KAu(NO3)4 (P21/c): calculated and measured properties

Density. Calculations give 3.08 g/cm³ with DFT (r2SCAN). Measurements give 3.11 g/cm³ (X-ray density, X-ray diffraction).

Volume. Calculations give 14.5 Å³/atom with DFT (r2SCAN). Measurements give 14.33 Å³/atom (diffraction).